| Formula | Space group | System | Theory | Remark | Result | experiment |
|---|---|---|---|---|---|---|
| L10 FePt | - | ε_biax = -3% in the (110) plane | MEAM (force field) | not the ground state | atomic volume 13.0 Å^3/atom | unstrained FePt (P4/mmm): volume = 13.70 Å³/atom (diffraction) |
| Be4AgZn | F-43m | - | DFT-PBE | - | electronic density of states near the Fermi level (within about 0.2 eV) 0.150 states/eV per atom | - |
| orthorhombic ordered Sr1.5Ca1.5AuHg | Amm2 | - | DFT-PBE | doubtful | electronic density of states near the Fermi level (within about 0.2 eV) 0.563 states/eV per atom | - |
| m-HfO2 | - | ε_biax = +1.5% in the (001) plane | SevenNet-0 (machine-learned potential) | - | energy difference ΔE with respect to the unstrained lattice 6.352 meV atom⁻¹; mean in-plane stress (negative in compression) 5.742 GPa | - |